Ni4AgSn2Sb (I4/mmm) / GGA-PBEsol (remark: without LO-TO splitting) / highest phonon wavenumber at q = 0 (without LO–TO splitting): 219 cm^-1
rhombohedral Hf₃Ru₄Al (R3̄m) / GGA-PBEsol (remark: without LO-TO splitting) / highest phonon wavenumber at q = 0 (without LO–TO splitting): 279 cm^-1
Hf2RePt (P4/mmm) / PET-OMAD-S (machine-learned potential) (remark: without LO-TO splitting) / highest phonon wavenumber at q = 0 (without LO–TO splitting): 196 cm^-1
orthorhombic Ni₃Pd₃Ga₂ (Pmmm) / MACE-MPA-0 (machine-learned potential) (remark: without LO-TO splitting) / highest phonon wavenumber at q = 0 (without LO–TO splitting): 222 cm^-1
AuCu2Hg (I-4m2) / PET-MAD-S 1.6 (machine-learned potential) (remark: without LO-TO splitting) / highest phonon wavenumber at q = 0 (without LO–TO splitting): 152 cm^-1
tetragonal Ba₄SbTe₂F (I4/mmm) / GGA-PBEsol (remark: without LO-TO splitting) / highest phonon wavenumber at q = 0 (without LO–TO splitting): 130 cm^-1
Ti3Cr3C4 (P3m1) / PET-OMat-S (machine-learned potential) (remark: without LO-TO splitting) / highest phonon wavenumber at q = 0 (without LO–TO splitting): 674 cm^-1
Nb2MnPt9 (P4/mmm) / PET-OMat-S (machine-learned potential) (remark: without LO-TO splitting) / highest phonon wavenumber at q = 0 (without LO–TO splitting): 213 cm^-1
CsRb3P2I10 (Pmm2) / PET-MAD-S 1.6 (machine-learned potential) (remark: without LO-TO splitting) / highest phonon wavenumber at q = 0 (without LO–TO splitting): 328 cm^-1
Li2Pb2Se3 (C2/m) / PET-MAD-S 1.6 (machine-learned potential) (remark: without LO-TO splitting) / highest phonon wavenumber at q = 0 (without LO–TO splitting): 361 cm^-1
trigonal W₂PtCo₂Si₄ (P3m1) / PET-OMat-S (machine-learned potential) (remark: without LO-TO splitting) / highest phonon wavenumber at q = 0 (without LO–TO splitting): 353 cm^-1
monoclinic NaO₂I (C2/c) / GGA-PBEsol (remark: without LO-TO splitting) / highest phonon wavenumber at q = 0 (without LO–TO splitting): 626 cm^-1
YAgSe2 (C2/m) / PET-OMAD-S (machine-learned potential) (remark: without LO-TO splitting) / highest phonon wavenumber at q = 0 (without LO–TO splitting): 199 cm^-1
cubic CsAsCl₆ (F4̄3m) / PET-OMat-S (machine-learned potential) (remark: without LO-TO splitting) / highest phonon wavenumber at q = 0 (without LO–TO splitting): 311 cm^-1
orthorhombic CO₂ (Pnma), at 2 GPa / rVV10 (remark: without LO-TO splitting) / highest phonon wavenumber at q = 0 (without LO–TO splitting): 2330 cm^-1 [experiment: CO2 (alpha-CO2 (cubic), Pa-3): highest zone-centre phonon = 2344 cm⁻¹ (film, 65 K, infrared transmission spectroscopy)]
rhombohedral Mg₂Mn₂S₃Te (R3m) / GGA-PBEsol (remark: without LO-TO splitting) / highest phonon wavenumber at q = 0 (without LO–TO splitting): 375 cm^-1
cubic UBi (Pm3̄m) / r²SCAN (remark: doubtful; without LO-TO splitting) / highest phonon wavenumber at q = 0 (without LO–TO splitting): 92 cm^-1
KMg2BO3F2 (R32) / GGA-PBEsol (remark: without LO-TO splitting) / highest phonon wavenumber at q = 0 (without LO–TO splitting): 1273 cm^-1
BeMg3Se2Te2 (Pmm2) / GGA-PBEsol (remark: without LO-TO splitting) / highest phonon wavenumber at q = 0 (without LO–TO splitting): 454 cm^-1
trigonal KIrS₂ (P3̄m1) / r2SCAN+D3(BJ) (remark: without LO-TO splitting) / highest phonon wavenumber at q = 0 (without LO–TO splitting): 352 cm^-1
tetragonal In₄PSb₃ (I4̄2m) / GGA-PBEsol (remark: without LO-TO splitting) / highest phonon wavenumber at q = 0 (without LO–TO splitting): 293 cm^-1
cubic KSnTa₂O₆ (Fm3̄m) / GGA-PBEsol (remark: without LO-TO splitting) / highest phonon wavenumber at q = 0 (without LO–TO splitting): 849 cm^-1
trigonal Pb₃SrTa₂S₉ (P3̄m1) / MACE-MPA-0 (machine-learned potential) (remark: without LO-TO splitting) / highest phonon wavenumber at q = 0 (without LO–TO splitting): 438 cm^-1
monoclinic C₁₆H₂₈N₂S₂Zn (C2) / rVV10 (remark: without LO-TO splitting) / highest phonon wavenumber at q = 0 (without LO–TO splitting): 3093 cm^-1